DFT (PBEsol) gives MgCd2ZnS4 (Pm) a lowest optical phonon frequency at Γ (imaginary shown as negative) of 42.05 cm-1, an orientationally averaged electronic relative permittivity ε_r,∞ of 5.566 and a long-wavelength index of refraction (isotropic average) of 2.359.
AM05 gives BaBi2Al2O7 (R32) (+1.5% biaxial strain in the (0001) plane) an elastic strain energy of 3.136 meV per atom and an average in-plane normal stress (+ tensile, − compressive) of 1.810 GPa.
DFT (LDA) predicts that ordered Ge0.5Sn0.5PbC (I-4m2) has an electronic DOS in a window of about ±0.2 eV centered on the Fermi energy of 0.407 states/eV per atom.
hybrid DFT (HSE06) predicts that LiCu3TiTe4 (P-43m) has a mean atomic volume of 26 Å3/atom.
r2SCAN+D3(BJ) predicts that MoSSe (Cm) (+0.75% biaxial strain in the (100) plane) (remark: without LO-TO splitting) has a highest-frequency Γ mode without LO–TO splitting of 436 cm-1. In the lab, MoSSe (Janus 2H-type monolayer, P3m1) shows a highest zone-centre phonon of 444 cm⁻¹ (monolayer, 10 K, Raman).
WC predicts that ordered Zn0.25Hg0.75Se (I-42m) (remark: doubtful: it includes the strain energy of another functional's geometry) has an E_form of -0.3 eV/atom.
DFT (r2SCAN) gives Au2AgSb2Sn (P-4m2) a mean atomic volume of 24 Å3/atom.
r2SCAN+D3(BJ) gives MgCdSnS3 (P3m1) (-0.5% biaxial strain in the (11-20) plane) a mean atomic volume of 20 Å3/atom.